{"formula": "ZnPdO2", "sg": "Pmna", "case": "+1% biaxial strain in the (010) plane", "xc": "DFT-PBE", "calculated bandgap energy [eV]": 0.90}
{"formula": "tetragonal Sr₂TiSnO₆", "sg": "I4/m", "case": "at 4 GPa", "xc": "DFT-PBEsol", "calculated bandgap energy [eV]": 2.99}
{"formula": "hexagonal boron arsenide", "sg": "P-6m2", "xc": "PBE0@PBE", "calculated bandgap energy [eV]": 1.49, "observed": "BAs (cubic (zinc blende), F-43m): band gap = 1.82 eV (single crystal, 300 K, UV-visible absorption)"}
{"formula": "Mo4S7Se", "sg": "Cm", "xc": "DFT-PBEsol", "calculated bandgap energy [eV]": 0.83}
{"formula": "trigonal HfZrVTe₆", "sg": "P3m1", "xc": "DFT (LDA)", "calculated bandgap energy [eV]": 0.00}
{"formula": "Mo4SeTe7", "sg": "Pm", "case": "-2.4% biaxial strain in the (001) plane, other dimensions held", "xc": "HSE06@PBE", "calculated bandgap energy [eV]": 1.03}
{"formula": "monoclinic HfZrSe₄", "sg": "C2/m", "case": "+1.5% biaxial strain in the (100) plane, other dimensions held", "xc": "rev-vdW-DF2", "calculated bandgap energy [eV]": 0.42}
{"formula": "rhombohedral In₃GaSe₂S₂", "sg": "R3m", "case": "+3% biaxial strain in the (0001) plane", "xc": "BLYP+D3", "calculated bandgap energy [eV]": 0.42}
{"formula": "rhombohedral CdZnS₂", "sg": "R3m", "xc": "optB88-vdW", "calculated bandgap energy [eV]": 1.30}
{"formula": "hexagonal GeSiO₄", "sg": "P6₃", "case": "-0.5% biaxial strain in the (0001) plane", "xc": "DFT-PBEsol", "calculated bandgap energy [eV]": 4.33}
{"formula": "orthorhombic LiBiMoO₆", "sg": "Imma", "xc": "HSE06@PBE", "calculated bandgap energy [eV]": 2.78}
{"formula": "fluorite-type platinum dialuminide", "sg": "Fm-3m", "case": "-1% biaxial strain in the (001) plane", "xc": "PBEsol+SOC", "calculated bandgap energy [eV]": 0.00, "observed": "unstrained PtAl2 (Fm-3m): band gap = 0 eV (a metal, no gap)"}
{"formula": "monoclinic Al₃Ga₃P₂As₄", "sg": "Cm", "xc": "DFT-HSE06", "calculated bandgap energy [eV]": 2.01}
{"formula": "monoclinic SnGe₁₃", "sg": "Cm", "case": "-3% biaxial strain in the (010) plane", "xc": "PBE0", "calculated bandgap energy [eV]": 0.00}
{"formula": "high quartz (silica)", "xc": "AM05", "calculated bandgap energy [eV]": 5.68, "observed": "SiO2 (quartz, P3121): band gap = 9.0 eV (approximate)"}
{"formula": "CuAu-I GaAlAs₂", "xc": "GW (G0W0@PBE)", "calculated bandgap energy [eV]": 1.35}